| Crystal | Space group | experiment | Method | Lattice constant a [angstrom] |
|---|---|---|---|---|
| tetragonal SnTiRh2 | I4/mmm | - | r²SCAN | 4.123 |
| B2 PdLu | - | a = 3.415 Å (diffraction) | RPBE | 3.483 |